DFT results

| Formula | Symmetry | System | Method | Remark | Result | measured |
|---|---|---|---|---|---|---|
| ordered Ta₀.₄Nb₀.₆C | No. 71 | on the lattice of Ta2Nb3N5 | DFT (r2SCAN) | - | average nearest-neighbor distance 2.180 Å; average nearest-neighbor distance at the 6-coordinate C site 2.208 Å | - |
| 1T-HfSe2 | P-3m1 | +3% shear strain between [11-20] and [0001] | PBE+D3(BJ) | - | E(ε) − E(0) 0.969 meV per atom; shearing stress (τ) 0.435 GPa | - |
| ordered W₀.₅Mo₀.₅S₂ | No. 6 | - | DFT (LDA) | doubtful: it includes the strain energy of another functional's geometry | formation energy from the elements -1.06 eV/atom | - |
| sodium niobate (NaNbO₃) | No. 161 | - | PBE+D3(BJ)-ATM | - | average volume per atom 12.1 Å3/atom | volume 11.93 Å³/atom (84 K, diffraction) |
| LuAuSn | No. 216 | - | DFT (r2SCAN) | - | average volume per atom 24.0 Å3/atom | volume 23.58 Å³/atom (diffraction) |
| ordered Ba₀.₅Ca₀.₅TiO₃ | No. 44 | -1% biaxial strain in the (001) plane | DFT (LDA) | - | calculated minimum direct band gap 2.280 eV | - |
| In5GaSe6 | - | sheet, +2% biaxial strain in its plane | DFT-PBEsol | - | ionization potential 5.84 eV | - |
| AgCu₄ | No. 12 | +1% biaxial strain in the (100) plane | DFT (r2SCAN) | - | length of lattice vector a 8.872 Å; b 2.707 Å; c lattice constant 6.499 Å; density 9.428 g/cm^3; average nearest-neighbor distance 2.521 Å; shortest Ag–neighbor distance in the first coordination shell 2.661 Å | - |
| ordered Si₀.₅Ge₀.₅ | No. 164 | +3% biaxial strain in the (0001) plane | PET-OMAD-S (machine-learned potential) | - | average volume per atom 22.2 Å3/atom | - |
| ordered Mg₀.₅Cd₀.₅S₅ | No. 12 | - | GLLB-SC | - | calculated band gap E_g 1.63 eV | - |
| MgHgSe2 | R3m | -2% biaxial strain in the (10-10) plane | PET-OMat-S (machine-learned potential) | - | average volume per atom 28.2 Å3/atom | - |
| CsKMnH₆ | No. 216 | - | DFT-PBE | - | average volume per atom 18.2 Å3/atom | - |
| La₅Ni₆Cd₁₁ | No. 65 | - | DFT-PBE | - | average volume per atom 21.9 Å3/atom | - |
| lithium metaarsenate (LiAsO₃) | No. 160 | - | PBE+D3(BJ) | doubtful | relative permittivity ε_r (electronic contribution, averaged over directions) 3.236; directionally averaged long-wavelength refractive index 1.799 | - |
| ZrRuN₂ | No. 166 | +3.6% shear strain between [0001] and [1-100] | DFT-PBEsol | - | E(ε) − E(0) 9.125 meV per atom; shearing stress (τ) 7.871 GPa | - |
| NiPd | No. 123 | P4/mmm order with 22% unlike pairs | DFT-PBE | - | calculated band gap E_g 0.00 eV | - |